KLi(ClO4)2 (P-3), compare: mixture / RPBE / volume in RPBE 16.71 Å³ per atom / formation energy in RPBE -0.452 eV per atom
CsRbO (F-43m), compare: mixture / RPBE / volume in RPBE 32.23 Å³ per atom / formation energy in RPBE -0.724 eV per atom
SiPN3 (Cc), compare: mixture / RPBE / volume in RPBE 11.72 Å³ per atom / formation energy in RPBE -0.449 eV per atom
ZrPtSi (Pnma), compare: mixture / RPBE / volume in RPBE 16.82 Å³ per atom / formation energy in RPBE -1.145 eV per atom; vs experiment: volume = 16.17 Å³/atom (295 K, diffraction)
BaZn2 (Imma), compare: mixture / RPBE / volume in RPBE 28.34 Å³ per atom / formation energy in RPBE -0.203 eV per atom
Mg3Ti4Nb2N9 (I41/a), compare: mixture / RPBE / volume in RPBE 10.19 Å³ per atom / formation energy in RPBE -1.143 eV per atom
CeMgF6 (Fm-3m), compare: mixture / RPBE / volume in RPBE 19.09 Å³ per atom / formation energy in RPBE -3.584 eV per atom
RbOH·2H2O (P4mm), compare: elements / RPBE / volume in RPBE 12.44 Å³ per atom / formation energy in RPBE -1.057 eV per atom; vs experiment: RbOH(H2O)2 (phase not stated): formation enthalpy = -250.8 kcal/mol, or -1.208 eV/atom (298 K)
LiOH·H2O (P2), compare: structure / RPBE / volume in RPBE 8.06 Å³ per atom / formation energy in RPBE -1.068 eV per atom; vs experiment: LiH3O2 (C2/m): volume = 7.59 Å³/atom (diffraction); LiOH(H2O) (C2/m): formation enthalpy = -788 kJ/mol
Rh2As (Fm-3m), compare: elements / RPBE / volume in RPBE 16.03 Å³ per atom / formation energy in RPBE -0.425 eV per atom
Lu3Pt5Al6 (Immm), compare: mixture / RPBE / volume in RPBE 17.89 Å³ per atom / formation energy in RPBE -1.082 eV per atom
NbNiB (Cmcm), compare: mixture / RPBE / volume in RPBE 11.46 Å³ per atom / formation energy in RPBE -0.580 eV per atom; vs experiment: volume = 11.41 Å³/atom (diffraction)
Cs2PdBr3Cl (Amm2), compare: mixture / RPBE / volume in RPBE 48.48 Å³ per atom / formation energy in RPBE -1.282 eV per atom
Co2IO6 (P312), compare: mixture / RPBE / volume in RPBE 11.10 Å³ per atom / formation energy in RPBE -0.374 eV per atom / largest moment on an atom in RPBE 2.50 μB
Ni2Ta6C3S6 (P-3m1), compare: mixture / RPBE / volume in RPBE 16.08 Å³ per atom / formation energy in RPBE -0.734 eV per atom
Co3O4 (cobaltosic oxide) (Cmmm), compare: structure / RPBE / volume in RPBE 9.82 Å³ per atom / formation energy in RPBE -0.832 eV per atom / largest moment on an atom in RPBE 2.19 μB; vs experiment: Co3O4 (Fd-3m): volume = 9.37 Å³/atom (diffraction), formation enthalpy = -891 kJ/mol
LiBPO4F (P21), compare: mixture / RPBE / volume in RPBE 12.77 Å³ per atom / formation energy in RPBE -2.314 eV per atom
Cu2MnO4 (Imma), compare: mixture / RPBE / volume in RPBE 10.71 Å³ per atom / formation energy in RPBE -0.895 eV per atom / largest moment on an atom in RPBE 2.47 μB
NiBe (nickel beryllide) (Pm-3m), compare: elements / RPBE / volume in RPBE 9.13 Å³ per atom / formation energy in RPBE -0.450 eV per atom
Na2SO3 (disodium sulfite) (P-3), compare: mixture / RPBE / volume in RPBE 14.80 Å³ per atom / formation energy in RPBE -1.537 eV per atom; vs experiment: volume = 13.10 Å³/atom (diffraction), formation enthalpy = -1101.8 kJ/mol
beta-lithium boronitride, compare: elements / RPBE / volume in RPBE 9.88 Å³ per atom / formation energy in RPBE -0.744 eV per atom; vs experiment: Li3BN2 (P42/mnm): volume = 9.45 Å³/atom (diffraction); Li3BN2 (phase not stated): formation enthalpy = -534.5 kJ/mol (298 K, oxide melt solution calorimetry)
LiF (lithium fluoride) (P42/mnm), compare: structure / RPBE / volume in RPBE 11.53 Å³ per atom / formation energy in RPBE -2.870 eV per atom; vs experiment: LiF (Fm-3m): volume = 8.17 Å³/atom (diffraction), formation enthalpy = -616 kJ/mol (298 K)
RhIr3S6 (R3), compare: mixture / RPBE / volume in RPBE 16.92 Å³ per atom / formation energy in RPBE -0.299 eV per atom
RbBiTi2O6 (R3m), compare: mixture / RPBE / volume in RPBE 14.28 Å³ per atom / formation energy in RPBE -2.178 eV per atom
TaCo2Ni7 (P4/nmm), compare: mixture / RPBE / volume in RPBE 11.84 Å³ per atom / formation energy in RPBE -0.122 eV per atom / largest moment on an atom in RPBE 1.94 μB
NbPtGe (Pnma), compare: elements / RPBE / volume in RPBE 16.58 Å³ per atom / formation energy in RPBE -0.516 eV per atom
NaGaTi2O6 (Amm2), compare: mixture / RPBE / volume in RPBE 13.08 Å³ per atom / formation energy in RPBE -2.394 eV per atom
LiRuIn2 (Fm-3m), compare: mixture / RPBE / volume in RPBE 17.84 Å³ per atom / formation energy in RPBE -0.112 eV per atom; vs experiment: volume = 16.69 Å³/atom (diffraction)
α-bismuth(III) fluoride, compare: structure / RPBE / volume in RPBE 12.59 Å³ per atom / formation energy in RPBE -1.982 eV per atom; vs experiment: volume = 12.10 Å³/atom (295 K, diffraction), formation enthalpy = -904 kJ/mol, or -2.34 eV/atom (cubic)
CoNi14In7 (Amm2), compare: mixture / RPBE / volume in RPBE 14.80 Å³ per atom / formation energy in RPBE -0.057 eV per atom / largest moment on an atom in RPBE 1.54 μB
K4Ta3NbO12 (R-3m), compare: mixture / RPBE / volume in RPBE 15.56 Å³ per atom / formation energy in RPBE -2.438 eV per atom
GeF2 (germanium(II) fluoride) (P212121), compare: mixture / RPBE / volume in RPBE 25.65 Å³ per atom / formation energy in RPBE -2.061 eV per atom; vs experiment: volume = 16.73 Å³/atom (diffraction), formation enthalpy = -157.35 kcal/mol (298 K)